G0W0 from PBEsol predicts that V5Al2C3 (R-3m) (start: PBEsol) has a G0W0/PBEsol hot-electron lifetime at 2 eV of 3.4 fs, an electron inelastic mean free path at 2 eV (G0W0 on top of PBEsol) of 0.7 nm, a quasihole lifetime at 2 eV from one-shot GW on top of PBEsol of 5.7 fs, a PBEsol+G₀W₀ inelastic mean free path (IMFP) of 2 eV holes of 1.4 nm and an electron inelastic mean free path at 5 eV (G0W0 on top of PBEsol) of 0.4 nm.

r²SCAN predicts that the Ta2Fe3Ga(20-23) surface (#194) has a surface energy of 2.8 J/m^2.

r²SCAN predicts that ScVO3 (Ibca) has an incompressibility of 197 GPa.

a thermal average over PBEsol's bands (fitted to HSE06's) predicts that LiBeP (#129) has a HSE06 conductivity effective mass of electrons of 0.329 m_e.

HSE06 predicts that thiospinel CuPt2S4 has a computed VBM–CBM gap of 0.0 eV.

r2SCAN+rVV10 gives Mg4CdTe5 (#82) (temperature: 300) a r2SCAN BTE lattice thermal conductivity along c at room temperature of 5.50 W/(m K).

r²SCAN gives Sc2RhIn (#123) a shear modulus of 37 GPa and a Young's modulus of elasticity of 99 GPa.

r2SCAN+rVV10 gives the (110) surface of TlHClF (Ima2) a surface energy of 0.2 J/m^2.

HSE06 gives Ca4SbAsO (#107) a computed smallest valence-to-conduction band separation at the same k-point of 2.02 eV.

r²SCAN gives V8N (#136) a r2SCAN pairing gap variation over the Fermi surface, with spin-orbit correction if any of 24 %, a r2SCAN London penetration depth λL in the clean limit, including any SOC correction of 66 nm, a ξ0 (clean limit, r2SCAN + any SOC correction) of 48 nm, a r2SCAN λ⟨ω²⟩ with spin-orbit correction where applied of 483 meV² and an α²F-weighted log-average phonon energy from r2SCAN, including any correction for SOC of 23.2 meV.

r²SCAN gives NiZn4 (P213) (spin-orbit: if heavy) a r2SCAN electron-phonon resistivity at room temperature in the lowest-resistivity direction, including any SOC correction of 14.32 μΩ·cm, a ρ_max/ρ_min over directions (r2SCAN, SOC-corrected where applicable) of 1.00, a r2SCAN Ziman electron-phonon resistivity at 77 K, SOC-corrected where applicable of 2.48 μΩ·cm, a (1/ρ)(dρ/dT) of the phonon-limited resistivity at room temperature in r2SCAN with any SOC correction of 0.355 % per K, an electron Drude lifetime τD at room temperature from r2SCAN, with spin–orbit correction if any of 16.8 fs and an ωp (r2SCAN + SOC correction, if any) of 4.51 eV.

Experimentally, BN (hexagonal, AA' stacking, P63/mmc) has a highest zone-centre phonon of 1367 cm⁻¹ (infrared spectroscopy). r2SCAN+rVV10 predicts that BN (Fmm2) has a maximum zone-center phonon frequency without the nonanalytic correction of 1376 1/cm, a phonon frequency ω of the strongest Raman-active mode with 700 < ω < 1400 cm⁻¹ of 1376 1/cm, a scattering efficiency S of the strongest band at Raman shifts from 700 to 1400 cm⁻¹ of 124.9 10⁻⁹ per cm and steradian, an area of the most intense Raman band in the 700–1400 cm⁻¹ range as a percentage of the full-spectrum area of 51 % and a differential Raman cross-section per unit volume summed over all non-LO lines between 700 and 1400 cm⁻¹ of 244.6 10⁻⁹ per cm and steradian.

r²SCAN gives CdBeS2 (I-42d) a crystallographic density Dx of 4.04 g/cm3, an energy above the convex hull of competing phases of 35 meV per atom and an atomization energy per atom of 3.67 eV/atom.

a calculation of effective masses (r2SCAN on HSE06's structure, without spin-orbit coupling) gives Bi6ZrO12 (#1) an abs(Ec↑ − Ec↓) of 0.00 eV, an energy separation to the next conduction band at the CBM of 1.63 eV, a minimum splitting between the top two valence bands near the VBM of 0.08 eV, a smallest principal effective mass of holes of 1.50 m_e, an effective hole mass mh* along the direction of largest mass of 4.39 m_e and a depth of the highest opposite-spin valence state below the valence band maximum of 0.00 eV.

r²SCAN gives Sc6AsS3 (#11) an electrical resistivity of a square nanowire 8 nm wide at room temperature (r2SCAN, with any SOC correction) of 158.9 μΩ·cm, an electron Drude lifetime τD at room temperature from r2SCAN, with spin–orbit correction if any of 11.4 fs, a r2SCAN Ziman electron-phonon resistivity at 77 K, SOC-corrected where applicable of 20.76 μΩ·cm, an ωp (r2SCAN + SOC correction, if any) of 1.70 eV, a temperature coefficient of the phonon-limited resistivity at room temperature of 0.374 % per K and a ρ_max/ρ_min over directions (r2SCAN, SOC-corrected where applicable) of 1.41.

vdW-DF-cx predicts that InSiSe3 (P-31m) has a crystallographic density Dx of 5.12 g/cm3 and an energy above the convex hull of competing phases of -50 meV per atom.